Ni-Au-Bi compound Ni₂AuBi in #216 | MACE-MPA-0 (machine-learned potential) | C11 95.27 GPa | C12 115.1 GPa | C44 -5.68 GPa
Au₂CuSnTe₄ (gold copper tin telluride) in #121 | DFT (r2SCAN) | incompressibility 55 GPa
rhombohedral perovskite BiAlO₃ | mBJ | calculated lowest direct band-gap energy E_dir 4.109 eV
Sr₂LiAgP₂ (strontium lithium silver phosphide) in #25 | hybrid DFT (HSE06) | volume 23.1 Å^3/atom
Ba-Zn-Sn compound Ba₃Zn₂Sn₄ in #12, ε_biax = +2% in the (001) plane, all other strains zero | DFT (r2SCAN) | density of states within about 0.2 eV of the Fermi energy 0.241 states/eV per atom | strain energy Es 7.662 meV/atom | ⟨σ∥⟩ (tension positive) 1.800 GPa
TaW5Mo4 in P4/mmm | DFT (r2SCAN) | reflectivity at 589 nm 57.50 % | n(193 nm) 1.235
Au-Sn-Bi compound Au₂SnBi in #187, ordered, space group P-6m2, 50% unlike pairs | BEEF-vdW | volume 26.2 Å^3/atom
PtIrNiSi₃ (platinum iridium nickel silicide) in #6 | hybrid DFT (HSE06) | density of states within about 0.4 eV of the Fermi energy 0.141 states/eV per atom
Sb₄MnSe₈ in #166, (0001) plane strained biaxially by +2.4% | SevenNet-l3i5 (machine-learned potential) | volume 27.6 Å^3/atom
BaCaTi₂O₆ (barium calcium titanium oxide) in #25, (100) plane strained biaxially by -2.4% | hybrid DFT (HSE06) | volume 11.8 Å^3/atom
CoMn₇B₄ (cobalt manganese boride) in #38 | PET-OMat-S (machine-learned potential) | volume 8.8 Å^3/atom
ordered Ta₀.₂₅Nb₀.₇₅B in #221, -1.6% [110] uniaxial strain | hybrid DFT (HSE06) | volume 12.0 Å^3/atom
Rb₂Ag₂ZrSe₄ (rubidium silver zirconium selenide) in #21 | LAK | strong-absorption onset (α = 10 μm⁻¹) 3.042 eV | reflectivity at 589 nm 18.14 % | n(589 nm) 2.483 | optical extinction coefficient at a wavelength of 589 nm 0.000 | n(193 nm) 1.920 | optical extinction coefficient at a wavelength of 193 nm 1.097
KTlCl₄ (potassium thallium chloride) in #88, (100) plane strained biaxially by +1.5% | hybrid DFT (HSE06) | volume 32.8 Å^3/atom [experiment: unstrained KTlCl4 (I41/a): volume = 30.33 Å³/atom (diffraction)]
MnRh₂SeO₈ in #10 | hybrid DFT (HSE06) | largest on-site spin moment 2.874 μB
Nb7Sn in I4/mmm, -1.2% biaxial strain in the (110) plane | GFN1-xTB (tight binding) | strain energy Es 1.252 meV/atom | ⟨σ∥⟩ (tension positive) -0.998 GPa
monogermane (GeH₄) in #63 | DFT (LDA) | volume 7.5 Å^3/atom
CuAgSbO₃ in #7, P = 10 GPa | DFT-PBEsol | volume 11.9 Å^3/atom
Pb₂CuWO₆ (lead copper tungsten oxide) in #225 | TASK | calculated E_gap 0.00 eV
PbZnS₂ (lead zinc sulfide) in #166, P = 1.5 GPa | revTPSS | calculated E_gap 0.19 eV
Pd-Mg compound Pd₃Mg in #139 | TM (remark: doubtful: the average over energy may be far from the value at the Fermi level itself, and can even change the other way) | density of states within about 0.2 eV of the Fermi energy 0.705 states/eV per atom
SnHg2Zn3Se6 in C2 | DFT (r2SCAN) | density of states within about 0.4 eV of the Fermi energy 0.151 states/eV per atom
P₂S₂Se in #166 | DFT (LDA) (remark: doubtful: the gap is so narrow that the bands may be inverted) | electron band mass 0.12 m_e
BaLaTi₂O₅ (barium lanthanum titanium oxide) in #123 | DFT-PBEsol | formation enthalpy -3.14 eV/atom
Nb-Cu-Co-Al compound NbCu₂CoAl₂ in #51, -1% [010] uniaxial strain | PET-MAD-S 1.6 (machine-learned potential) | volume 13.0 Å^3/atom
tripotassium hexafluoroaluminate (K₃AlF₆) in #148 | DFT-PBEsol (remark: without LO-TO splitting) | highest optical phonon frequency at Γ 561 cm⁻¹
scandium sesquioxide (Sc₂O₃) in #61, (100) plane strained biaxially by +3.6% | evGW0@r2SCAN | calculated E_gap 6.36 eV [experiment: unstrained Sc2O3 (Ia-3): band gap = 5.7 eV]
Ac₂HfN₂O₂ in #139 | hybrid DFT (HSE06) | volume 16.3 Å^3/atom
Sc-Ir-Co compound ScIrCo₂ in #123 | hybrid DFT (HSE06) (remark: doubtful: a missing or small moment may come from starting with too little spin, or none) | density of states within about 0.2 eV of the Fermi energy 0.727 states/eV per atom | Fermi velocity averaged over the Fermi surface 4.622 10⁵ m/s
MgZnPt6 in Fm-3m, -2.4% biaxial strain in the (111) plane | WC | density of states within about 0.2 eV of the Fermi energy 0.852 states/eV per atom
Rb2K2HgP2 in R-3m | DFT-PBEsol | C13 6.99 GPa | C33 41.39 GPa | C44 5.84 GPa | νH 0.286 | vL (polycrystal) 2.899 km s⁻¹ | polycrystalline transverse sound velocity 1.588 km s⁻¹
AgBC₄P₄ in #215 | DFT-PBEsol | formation enthalpy 1.09 eV/atom